{"compound": "pyrite-type NiS2", "method": "HSE06+D3", "remark": "D3 may have made this false", "theoretical E_g^dir [eV]": 2.45}
{"compound": "BiCdO2Cl", "space_group": "P21/m", "system": "geometry optimized at the r²SCAN+rVV10 level", "method": "QSGW", "theoretical E_g^dir [eV]": 5.65}
{"compound": "monoclinic double perovskite Sr2InNbO6", "method": "HSEsol", "theoretical E_g^dir [eV]": 5.55}
{"compound": "spinel MnCr2S4", "method": "HSE06", "theoretical E_g^dir [eV]": 2.52}
{"compound": "matlockite-type PbBrF", "method": "optB86b-vdW", "theoretical E_g^dir [eV]": 2.56}
{"compound": "zincospiroffite (Zn2Te3O8)", "method": "r2SCAN+rVV10", "theoretical E_g^dir [eV]": 3.75}
{"compound": "RbCuZrS3", "space_group": "Cmcm", "system": "geometry optimized with r2SCAN", "method": "LC-ωPBE", "theoretical E_g^dir [eV]": 6.13, "measured": "band gap 1.44 eV (diffuse reflectance)"}
{"compound": "BaPd(IO3)4", "space_group": "P1", "method": "B3LYP", "theoretical E_g^dir [eV]": 4.12, "measured": "band gap 1.97 eV (UV-vis diffuse reflectance)"}
{"compound": "zinc-blende CuBr", "system": "geometry optimized with r2SCAN", "method": "DD-RSH-CAM with spin-orbit coupling", "theoretical E_g^dir [eV]": 3.70, "measured": "band gap 3.07 eV (zinc blende, 0 K, direct)"}
{"compound": "ilmenite FeTiO3", "space_group": "R-3", "system": "on the r2SCAN+U structure", "method": "G0W0 from HSE06", "theoretical E_g^dir [eV]": 2.56}
{"compound": "BaIn2O4", "space_group": "P21/c", "system": "on the r2SCAN structure", "method": "G0W0 from HSE06", "theoretical E_g^dir [eV]": 3.49, "measured": "band gap 2.8 eV (monoclinic, powder, diffuse reflectance)"}
{"compound": "Tl2Te", "space_group": "C2/c", "method": "vdW-DF3-opt2", "theoretical E_g^dir [eV]": 0.54}
{"compound": "gamma-LiAlO2", "method": "LDA", "theoretical E_g^dir [eV]": 4.88}
{"compound": "beta-AgI", "space_group": "P63mc", "method": "r2SCAN+rVV10, corrected for spin-orbit coupling", "theoretical E_g^dir [eV]": 1.57, "measured": "band gap 2.8 eV (wurtzite, 300 K)"}
{"compound": "Ag2PdO2", "space_group": "Immm", "system": "geometry optimized with r2SCAN", "method": "CAM-B3LYP", "theoretical E_g^dir [eV]": 5.36}
{"compound": "K3CdB5O10", "space_group": "P21/c", "system": "on the r2SCAN structure", "method": "HSE06 with spin-orbit coupling", "theoretical E_g^dir [eV]": 5.72}
{"compound": "rhombohedral perovskite CsGeI3", "system": "geometry optimized at the r²SCAN+rVV10 level", "method": "GLLB-SC", "theoretical E_g^dir [eV]": 1.21, "measured": "band gap 1.6 eV"}
{"compound": "CsGdZnTe3", "space_group": "Cmcm", "method": "BEEF-vdW", "theoretical E_g^dir [eV]": 0.81, "measured": "optical gap 2.13 eV (at an unstated temperature, by optical absorption, on a single crystal)"}
{"compound": "Ni2Mo3O8", "space_group": "P63mc", "method": "PBE+U", "theoretical E_g^dir [eV]": 2.40}
{"compound": "cubic perovskite KZnF3", "method": "HSEsol", "theoretical E_g^dir [eV]": 8.08}
{"compound": "tetragonal BaTiO3", "space_group": "P4mm", "system": "geometry optimized with r2SCAN", "method": "LC-ωPBE", "theoretical E_g^dir [eV]": 8.95, "measured": "smallest direct gap 3.13 eV (tetragonal, single crystal, 298 K, from k^2 extrapolation, optical absorption edge)"}
{"compound": "yellow-phase CsPbI3", "method": "r2SCANh", "theoretical E_g^dir [eV]": 3.42}
{"compound": "α-SnSe", "space_group": "Pnma", "system": "on the r2SCAN+rVV10 structure", "method": "CAM-B3LYP", "theoretical E_g^dir [eV]": 3.68, "measured": "smallest direct gap 1.07 eV (orthorhombic (GeS-type, Pnma), single crystal, 20 K, photoreflectance)"}
{"compound": "9R-BaRuO3", "space_group": "R-3m", "method": "HSE06", "theoretical E_g^dir [eV]": 0.93}